Computed values

When tetragonal perovskite lead titanate is calculated with DFT (PBE), the lattice constant a is 3.842 Å, the lattice constant c is 4.761 Å, the density is 7.162 g/cm³, the mean distance to the nearest neighbour is 1.993 Å, the shortest distance from Ti to its first shell of neighbours is 1.747 Å and the longest distance from Ti to its first shell of neighbours is 1.747 Å. In the lab, it shows a = 3.902, c = 4.143 Å (tetragonal perovskite) and a density of 7.9 g/cm³ (single crystal).
When CoFe (Pmm2) (-3% (001) biaxial strain) is calculated with DFT (PBEsol) (remark: doubtful), the energy relative to the unstrained cell is 29.16 meV/atom.
When ordered Cd0.25Zn0.75S (Cm) (under 12 GPa) is calculated with HSE06@PBE, the calculated smallest direct gap is 3.244 eV. As measured, Cd0.25Zn0.75S (alloy, P63mc) has a band gap of 3.2 eV (film, optical absorption).
We ran DFT (PBEsol) on WC-type niobium nitride (+1.2% (10-10) biaxial strain) and found that its lattice constant c is 2.890 Å, its density is 8.205 g/cm³, its mean distance to the nearest neighbour is 2.221 Å, its shortest distance from Nb to its first shell of neighbours is 2.221 Å, its longest distance from Nb to its first shell of neighbours is 2.234 Å and its strain normal to the (10-10) plane is -0.734 %. Experiment gives unstrained NbN (WC type, P-6m2) a = 2.95, c = 2.772 Å (N-deficient, NbN0.80-NbN0.90). Experiment gives unstrained NbN (phase not stated) a density of 8.4 g/cm³ (298 K).
When L10 FeNi is calculated with WC, the density of states within about 0.2 eV of the Fermi level is 0.643 states/eV per atom, the mean Fermi velocity is 4.498 10⁵ m/s, the spin polarisation near the Fermi level is -24.44 % and the largest spin moment on one atom is 2.517 μB. Measurements on Fe0.5Ni0.5 (alloy, Fm-3m) find an ordered moment of 2.6 μB (for Fe, neutron diffraction and magnetometry).
When ordered AlP0.5As0.5 (R3m) is calculated with PET-OMAD-S (machine-learned potential), the volume is 21.6 Å³/atom.
When Ta5Nb2Ru7 (P4/mmm) (+4.5% (001) biaxial strain) is calculated with DFT (PBEsol), the volume is 15.4 Å³/atom.
We ran MS2 on L10 AuCu and found that its density of states within about 0.2 eV of the Fermi level is 0.282 states/eV per atom and its mean Fermi velocity is 9.568 10⁵ m/s.
We ran DFT (PBE) on YAl4N5 (R-3m) and found that its volume is 9.8 Å³/atom.
We ran DFT (PBEsol) on SbBN2 (P3m1) and found that its density is 6.286 g/cm³, its mean distance to the nearest neighbour is 1.735 Å, its lattice constant a is 2.886 Å, its lattice constant c is 5.880 Å and its mean distance from the Sb site to its 4 nearest neighbours is 2.255 Å.
When K4ZnP2 (C2221) is calculated with DFT (PBEsol), the volume is 30.5 Å³/atom. In the lab, K4ZnP2 (R-3m) shows a volume of 34.53 Å³/atom (diffraction).
We ran PW91 on zirconium monosilicide (ZrSi) (Cmmm) (optimized from a Cmmm geometry) and found that its density of states within about 0.4 eV of the Fermi level is 0.533 states/eV per atom.
We ran DFT (PBE) on VSi6C7 (R3m) and found that its volume is 10.7 Å³/atom.
We ran GLLB-SC on ZrSiC2 (Cm) (-3% uniaxial deformation along [001]) and found that its calculated band gap is 0.51 eV.
We ran PET-MAD-S 1.6 (machine-learned potential) on HfTiNbN3 (P3m1) ((0001) biaxial strain, ε∥ = -2.4%, ε⊥ = 0) and found that its energy relative to the unstrained cell is 20.47 meV/atom and its mean in-plane stress, positive in tension is -13.74 GPa.
When KCd4P3 (R-3m) (+3% (0001) biaxial strain) is calculated with PET-OMAD-S (machine-learned potential), the lowest optical phonon at the zone centre (negative if imaginary) is 33.33 cm⁻¹.
We ran DFT (PBEsol) on ordered Zr0.5Ti0.5Si (Pmc2_1) and found that its volume is 16.0 Å³/atom.
When rutile tin dioxide is calculated with rigid-ion Morse (force field), the bulk modulus is 214 GPa. Measurements on it find a bulk modulus of 212.3 GPa (single crystal, 298 K, ultrasonic pulse superposition).
When hexagonal close-packed ruthenium (-2.4% (10-10) biaxial strain) is calculated with GFN1-xTB (tight binding) (remark: without LO-TO splitting), the highest zone-center phonon is 255 cm-1.
We ran DFT-LDA on zincblende indium phosphide and found that its electron effective mass is 0.03 m_e. In experiments on it, the electron mass is 0.077 m_e (zincblende, 300 K).
We ran DFT (PBEsol) on perovskite-type Mn4C (Pm-3m) (-3% (111) biaxial strain) (remark: doubtful) and found that its calculated band gap is 0.00 eV.
When EuRh3Ge7 (R-3c) is calculated with PBE+U, the calculated gap between filled and empty bands at the mesh's k-points, which can be wider than the band gap (0 if under 0.1 eV) is 0.00 eV.
We ran PET-OMat-S (machine-learned potential) on TiVO4 (P21/c) (-0.8% uniaxial strain along [100]) and found that its volume is 10.5 Å³/atom.
When Cs2TlBiI6 (Fm-3m) is calculated with mBJ, the calculated band gap is 1.79 eV.